Computed values

Within r2SCAN+D3(BJ), Hf3Ti2S5Se5 (Cm) (-2% biaxial strain in the (010) plane) is found to have a longest distance from Se to its first shell of neighbours of 2.681 Å and a strain normal to the (010) plane of 0.558 %. Within HSE06, Rb2LaInO4 (P2/m) (on the lattice of Rb2LaYO4) is found to have an electron effective mass of 0.33 m_e. wurtzite CdS (P6_3mc) (-2% biaxial strain in the (10-10) plane) was studied in PBEsol, where its volume equals 24.4 Å³/atom. As measured, unstrained CdS (P63mc) has a volume of 25.12 Å³/atom (diffraction). Cs2WO3 (P-62c) was studied in evGW+BSE, where its binding energy of the lowest direct exciton equals 2.560 eV and its refractive index at 589 nm with excitons equals 1.723.